Calculated properties

Calculations on RbBe2PS in Amm2 with DFT (r2SCAN) yield a computed bandgap of 2.48 eV. With DFT (r2SCAN), we obtain for Y2Ru2BeB3 in P2_1 a calculated density of 6.78 g/cm³, a cohesive energy Ec of 5.96 eV atom⁻¹ and a density of states at the Fermi level of 0.65 per eV per atom. With G0W0 with spin-orbit coupling, we obtain for Tl2PdSe2 in Cmc2_1 a computed bandgap of 0.32 eV. With r²SCAN+rVV10, we obtain for Ga3CrTe5 in P3m1 a cell volume per atom of 29.5 Å³ per atom. With r²SCAN+rVV10, we obtain for Ni2Te in R-3m a total magnetic moment per atom of 0.00 Bohr magnetons per atom. Calculations on Ba2SbI in R-3m with optB86b-vdW yield a total magnetic moment per atom of 0.00 Bohr magnetons per atom. With hybrid DFT (HSE06), we obtain for rubidium niobate in Imma a computed smallest direct band-gap energy Eg,dir of 5.74 eV. Calculations on CuCrF6 in P312 with r²SCAN+U yield a formation enthalpy of -2.35 eV atom⁻¹. Calculations on sodium cuprate(III) in Cmcm with r²SCAN+rVV10 yield a calculated density of 3.92 g/cm³ and a cohesive energy Ec of 3.91 eV atom⁻¹. Calculations on LiRuMoO6 in R3 with DFT (r2SCAN) yield a maximum local moment m_max of 1.30 μB, a magnetic polarization J of 0.00 T and a min(E_non-FM) − EFM of -78.7 meV per magnetic atom. With DFT (r2SCAN), we obtain for Lu2CTe in P6_3/mmc a calculated density of 9.88 g/cm³, a cohesive energy Ec of 5.70 eV atom⁻¹ and a density of states at the Fermi level of 0.12 per eV per atom. With DFT (r2SCAN), we obtain for EuHfO3 in R-3c a cell volume per atom of 13.6 Å³ per atom. With DFT (r2SCAN), we obtain for Sc2Ti2B5C in P-3m1 a calculated density of 4.01 g/cm³, a cohesive energy Ec of 6.49 eV atom⁻¹ and a density of states at the Fermi level of 0.191 per eV per atom. With DFT (r2SCAN), we obtain for CsMnBi in P4/nmm a formation enthalpy of -0.39 eV atom⁻¹. With DFT (r2SCAN), we obtain for cesium nitrate in Pmmn a cell volume per atom of 17.6 Å³ per atom. When CsNO3 (P31) is measured, the volume is 17.70 Å³/atom (diffraction). With r²SCAN+U, we obtain for cubic perovskite BaFeO3 a maximum local moment m_max of 3.60 μB, a magnetic polarization J of 0.75 T, an abs((N_↑ − N_↓)/(N_↑ + N_↓)) at EF of 63 % and a min(E_non-FM) − EFM of 83 meV per magnetic atom. Experiment gives it a saturation moment per atom of 0.7 μB (cubic perovskite, powder, in a saturating field, magnetisation). Calculations on K2Cu3FeS4 in P4_2/nnm with DFT (r2SCAN) yield a current spin polarization along the optimal direction of 0.0 %, a maximum altermagnetic spin splitting of 0.00 eV and a mean altermagnetic spin-splitting energy ⟨ΔE⟩ of 0.000 eV. With DFT (r2SCAN), we obtain for tetragonal palladium monoxide (spin-paired calculation) a cell volume per atom of 12.5 Å³ per atom. When PdO (P42/mmc) is measured, the volume is 12.23 Å³/atom (diffraction). Calculations on CrFeNi2 in P4_2/mmc with DFT (r2SCAN) yield a calculated density of 8.20 g/cm³, a cohesive energy Ec of 4.36 eV atom⁻¹ and a density of states at the Fermi level of 0.805 per eV per atom. Calculations on K2PtP2 in Cmcm with DFT (r2SCAN) yield a total magnetic moment per atom of 0.00 Bohr magnetons per atom. Calculations on Gd3CCl4 in P3m1 with r²SCAN+rVV10 yield a formation enthalpy of -2.02 eV atom⁻¹. With r²SCAN+rVV10, we obtain for B-V2O5 in C2/c a formation enthalpy of -2.48 eV atom⁻¹. Experiment gives V2O5 (Pmmn) a formation enthalpy of -373 kcal/mol (298 K). Calculations on TiTa2CAs in Cmcm with DFT (r2SCAN) yield a formation enthalpy of -0.77 eV atom⁻¹. Calculations on CsCu2P4 in I4/mmm with DFT (r2SCAN) yield a calculated density of 4.64 g/cm³, a ΔE vs. competing phases of 22 meV/atom, a cohesive energy Ec of 3.45 eV atom⁻¹ and a density of states at the Fermi level of 0.17 per eV per atom.